Calculated properties

Q: What does LDA give for HgZn3SeTe3 in Amm2?
A: The volume is 27.5 Å³/atom.

Q: What does PBEsol give for Co3Ni2 in C2/m?
A: The volume is 10.4 Å³/atom.

Measurements on unstrained Ga2O3 (C2/m) find a volume of 10.44 Å³/atom (273 K, diffraction).
Task: estimate the r²SCAN result for α-Ga2O3 (+3% isotropic strain within the (10-10) plane).
Answer: volume 10.1 Å³/atom

Q: What does HSE06+D3(BJ) give for ordered TiS0.5Se1.5 in Pm (-1.5% strain applied along the [100] axis)?
A: The volume is 19.5 Å³/atom.

Q: What does PET-MAD-S 1.6 (machine-learned potential) give for NaAgCdGeSe4 in I-4 (+0.5% strain applied along the [100] axis)?
A: The volume is 27.3 Å³/atom.

Task: estimate the PET-OMat-S (machine-learned potential) result for Ti2Si3 in P63/mmc.
Answer: volume 16.5 Å³/atom

Task: estimate the PBEsol result for Al2NiSi in P6_3/mmc.
Answer: volume 13.9 Å³/atom

Q: What does LDA give for NaPbIrH6 in F-43m?
A: The volume is 10.8 Å³/atom.

Task: estimate the MACE-MPA-0 (machine-learned potential) result for PtFe2 in Fm-3m.
Answer: volume 16.6 Å³/atom

Q: What does rVV10 give for Zr2PbGeS6Se2 in Cm?
A: The volume is 24.3 Å³/atom.

Q: What does vdW-DF-C09 give for BaLaAgS3 in Cmcm (-1.5% strain applied along the [001] axis)?
A: The volume is 25.1 Å³/atom.

When NaKTe (Pnma) is measured, the volume is 33.78 Å³/atom (diffraction).
Q: What does PET-MAD-S 1.6 (machine-learned potential) give for NaKTe in F-43m?
A: The volume is 38.9 Å³/atom.

Task: estimate the LDA result for Cu4SnPbSe6 in Cm.
Answer: volume 22.7 Å³/atom

Task: estimate the r²SCAN result for ordered Mg0.25Cd0.75S0.25Se0.75 in R3m.
Answer: volume 27.3 Å³/atom

Task: estimate the SOGGA result for CsKPdGe2 in P-6m2 (+1% biaxial strain in the (10-10) plane).
Answer: volume 41.2 Å³/atom

Task: estimate the GAM result for CdWN2 in P6_3/mmc.
Answer: volume 12.2 Å³/atom